CaCN2 (R-3m, rhombohedral) by GGA-PBE => volume per atom 14.8 Å3/atom; vs expt.: volume 14.54 Å³/atom (diffraction)
CaSi(BO3)2 (Ibam) by GGA-PBE => volume per atom 11.8 Å3/atom
MnSe (P4/nmm, tetragonal) by GGA-PBE => volume per atom 21.7 Å3/atom; vs expt.: MnSe (P63mc): volume 24.70 Å³/atom (diffraction)
GdAu (Cmcm) by r²SCAN => volume per atom 24.5 Å3/atom; vs expt.: GdAu (Pm-3m): volume 23.35 Å³/atom (diffraction)
CdSeO3 (Pnma, orthorhombic) by r²SCAN => volume per atom 13.6 Å3/atom; vs expt.: volume 13.43 Å³/atom (298 K, diffraction)
KLaS2 (P3m1, trigonal) by GGA-PBE => volume per atom 29.7 Å3/atom; vs expt.: KLaS2 (R-3m): volume 28.79 Å³/atom (300 K, diffraction)
CaTaO2N (I212121, orthorhombic) by HSE => volume per atom 12.3 Å3/atom
Hg2P2Se6 (C2/c, monoclinic) by r²SCAN => volume per atom 28.1 Å3/atom; vs expt.: volume 25.06 Å³/atom (diffraction)
Ca2CrNbO6 (P21/c) by r²SCAN+U => volume per atom 11.5 Å3/atom
HgReF6 (R-3, rhombohedral) by r²SCAN => volume per atom 14.8 Å3/atom
ZrOTe (Cmcm) by r²SCAN+rVV10 => volume per atom 20.9 Å3/atom
Na2Li2PbO4 (C2/m, monoclinic) by r²SCAN => volume per atom 12.6 Å3/atom
TlVCl3 (Pnma, orthorhombic) by r²SCAN+rVV10 => volume per atom 24.1 Å3/atom
Mn5Ni2Zn2Al (C2/m, monoclinic) by r²SCAN => volume per atom 13.5 Å3/atom
K3U4O13 (Cmcm, orthorhombic) by r²SCAN+U => volume per atom 15.2 Å3/atom
n = 2 Ruddlesden–Popper Sr3Ti2O7 by GGA-PBE => volume per atom 13.2 Å3/atom; vs expt.: volume 12.92 Å³/atom (diffraction)
Mg4Ag3 (P63/m) by r²SCAN => volume per atom 18.8 Å3/atom
Na2CdSn (P63/mmc, hexagonal) by GGA-PBE => volume per atom 28.3 Å3/atom; vs expt.: volume 27.25 Å³/atom (diffraction)
Rb2UBr6 (I4/mmm) by r²SCAN+rVV10 => volume per atom 35.4 Å3/atom
CaLuPt2P2 (P63/mmc) by r²SCAN => volume per atom 19.1 Å3/atom
BaCo2OS2 (Pmmn, orthorhombic) by r²SCAN => volume per atom 20.3 Å3/atom
Mn3Co4Sn (P4/mmm) by GGA-PBE => volume per atom 12.5 Å3/atom
Cs3As (I4/mcm) by r²SCAN+rVV10 => volume per atom 44.2 Å3/atom; vs expt.: Cs3As (P63cm): volume 46.77 Å³/atom (293 K, diffraction)
elpasolite K2NaCoF6 by r²SCAN => volume per atom 13.3 Å3/atom